Calculated properties

Cu2GeS3 [Imm2], +1.5% biaxial strain in the (001) plane, other dimensions held | HSE06 (remark: doubtful) | calculated smallest direct gap: 0.600 eV; vs experiment: unstrained Cu2GeS3 (Cc): band gap = 1.59 eV (exciton photoluminescence)